Computed values

[r2SCAN] LiNi5P (P4/mmm, No. 123), +3% [110] uniaxial strain: volume = 11.2 Å³ per atom
[GFN1-xTB (tight binding)] B7N3P3As (Imm2, No. 44), at a pressure of 8 GPa: volume = 9.1 Å³ per atom
[r2SCAN] Ir6WTa (P-6m2, No. 187), +1% biaxial strain parallel to (0001): volume = 14.9 Å³ per atom
[GFN1-xTB (tight binding)] Ga4NAs2P (R3m, No. 160), at a pressure of 2.5 GPa: volume = 20.1 Å³ per atom
[r2SCAN] WMnFeAl (F-43m): volume = 12.3 Å³ per atom
[SevenNet-0 (machine-learned potential)] ordered Mg0.5Zn1.5La (P4/mmm, No. 123): volume = 23.6 Å³ per atom
[PBEsol] Mn3Ru7 (P3m1, No. 156): volume = 12.5 Å³ per atom
[HSE06+D3(BJ)] C4N5S3 (P-1, No. 2), at a pressure of 2 GPa: volume = 12.3 Å³ per atom [observed: C4N5S3 (P-1) at ambient pressure: volume = 13.91 Å³/atom (293 K, diffraction)]